Simulation summary

Calculations on the manganese cobalt copper germanide MnCoCuGe2 (Pmma) with r2SCAN yield a net magnetic moment of 0.00 μB per atom. With r2SCAN, we obtain for the lithium lead aluminum sulfide LiPbAlS4 (I-4) a net magnetic moment of 0.00 μB per atom. Calculations on chalcopyrite ZnSiAs2 with at 0 K, r2SCAN yield a largest clamped Pockels coefficient r of 2.94 pm/V, a largest clamped n³r of 107.5 pm/V and a clamped n³r over the permittivity along the field in the best direction of 8.50 pm/V. In the lab, K2Ti4O9 (C2/m) shows a band gap of 3.54 eV (optical absorption edge). With HSE06, we obtain for the potassium titanium oxide K2Ti4O9 (C2/m) a calculated band gap of 4.82 eV. Calculations on NaAlBr4 (I-42m) with r2SCAN+rVV10 yield a formation energy of -1.44 eV per atom. With HSE06, we obtain for the sodium platinum iodide Na2PtI6 (Fm-3m) a calculated band gap of 0.98 eV. Calculations on the calcium nickel copper silicide Ca2NiCu3Si4 (P-4m2) with r2SCAN yield a formation energy of -0.48 eV per atom. Calculations on Li12BaSn (Fm-3c) with r2SCAN yield a share of sunlight that a flat surface absorbs of 28 %, a plasmonic quality −ε1/ε2 at 555 nm of 1.99, a reflectance at 555 nm of 72 %, a transmittance of daylight through a film 10 nm thick of 67 %, a contrast of the reflectance between polarisations at 555 nm of 0 points and a ratio of the second-greatest to the greatest of the three principal plasma energies of 1. Calculations on the barium bismuth gold oxide BaBiAuO2 (Cmcm) with r2SCAN (remark: without LO-TO splitting) yield a highest zone-center phonon frequency of 527 cm⁻¹. With r2SCAN, we obtain for CsCl-type LaIn (Pm-3m) a formation energy of -0.64 eV per atom. With r2SCAN+rVV10, we obtain for the barium manganese cadmium antimonide Ba3Mn2Cd4Sb6 (P-3m1) a holes' distance to the next band at their edge of 0.00 eV, an electrons' least distance to the next band, among the states near their edge of 0.00 eV, a holes' least distance to the next band, among the states near their edge of 0.00 eV, a distance from the electrons' edge to the other spin's of 0.00 eV and a distance from the holes' edge to the other spin's of 0.00 eV. With r2SCAN+rVV10, we obtain for RhGeSi2As3 (P1) a formation energy of -0.30 eV per atom. With phonons at Γ and the response to a field (r2SCAN+rVV10), we obtain for BeIBr (Pmm2) (temperature: 300, carriers: holes, doping: 19) a static permittivity, as AMSET was given it of 5.6 and a polar phonon's effective energy of 55 meV. With r2SCAN+rVV10, we obtain for the cesium rubidium potassium iodide Cs2RbKI4 (Pmm2) a largest Brillouin figure n⁷p²/ρv of 237.3 10⁻⁹ m² s/kg, a change of the mean refractive index with pressure of 37.95 10⁻³ per GPa, a largest stress-optic coefficient of 11.1 per TPa and a largest acousto-optic figure of merit for longitudinal sound of 26.98 10⁻¹⁵ s³/kg. Calculations on AgThTeF3 (R3m) with r2SCAN yield a calculated band gap of 1.48 eV. Calculations on the sodium titanium oxide Na2TiO3 (P2_1/c) with r2SCAN+rVV10 yield a volume of 13.1 Å³ per atom. Calculations on the copper telluride CuTe (P6_3/mmc) with r2SCAN+rVV10 yield a net magnetic moment of 0.00 μB per atom. Calculations on the titanium vanadium nitride TiVN3 (Cc) with r2SCAN (remark: without LO-TO splitting) yield a highest zone-center phonon frequency of 979 cm⁻¹. With GLLB-SC, we obtain for the bismuth rhenium oxide Bi4Re2O13 (P2_1) a calculated excess of the least direct gap over the band gap in GLLB-SC of 0.00 eV. Calculations on BiSn2Se3Br (Cm) with r2SCAN+rVV10 yield a formation energy of -0.49 eV per atom. Calculations on intermetallic La2NiAuSn2 (P3m1) with r2SCAN yield a formation energy of -0.76 eV per atom. Calculations on the strontium nickel phosphide SrNi2P2 (I4/mmm) with r2SCAN yield a density of 5.27 g/cm³, an energy above competing phases of -1 meV/atom, a cohesive energy of 4.45 eV/atom and a states at Fermi level of 0.59 per eV per atom. Calculations on the terbium palladium phosphide TbPd2P2 (I4/mmm) with PBEsol yield a mean linear thermal expansion at 300 K in the full quasi-harmonic approximation by PBEsol of 14.9 10⁻⁶/K and a share of the other modes' expansion at 300 K that stiffening modes cancel, by PBEsol of 0.0 %. With r2SCAN, we obtain for NaAsP2S6 (R3) a net magnetic moment of 0.00 μB per atom. Calculations on the platinum aluminum tantalum oxide Pt2AlTaO8 (Imm2) with r2SCAN yield a net magnetic moment of 0.00 μB per atom. Calculations on Te7O12F4 (C2/c) with r2SCAN+rVV10 yield a lowest optical vibration at Γ of 9 cm⁻¹, a highest vibration at Γ, with the longitudinal shift of 827 cm⁻¹ and a least principal static permittivity of 13.72. Calculations on YSe2S (Cmcm) with vdW-DF3-opt2 yield a net magnetic moment of 0.00 μB per atom. With r2SCAN, we obtain for perovskite CaPdH3 a phonon-limited resistivity at 300 K along the best direction in r2SCAN of 4.28 μΩ cm. Calculations on K2LiInAs2 (Cmce) with r2SCAN yield a density of 3.61 g/cm³, an energy above competing phases of -73 meV/atom and a cohesive energy of 2.63 eV/atom. With PET-OMAD, anharmonic (SCPH), static frequency at 300 K (on a structure that the potential relaxed and DFT didn't), we obtain for RbSeO2F (Pc) (temperature: 300) a static frequency of the lowest optical mode at Γ at 300 K by SCPH in a learned potential of 40 cm⁻¹. Calculations on SrSmNiO4 (I4mm) with r2SCAN yield a density of 6.91 g/cm³, an energy above competing phases of -12 meV/atom and a states at Fermi level of 0.13 per eV per atom. Calculations on HB4O5F3 (P1) (gap: G0W0) with the Bethe-Salpeter equation (on r2SCAN's bands, from G0W0's gap) yield a calculated photon energy of the first bright exciton (counted from G0W0's gap) of 10.02 eV.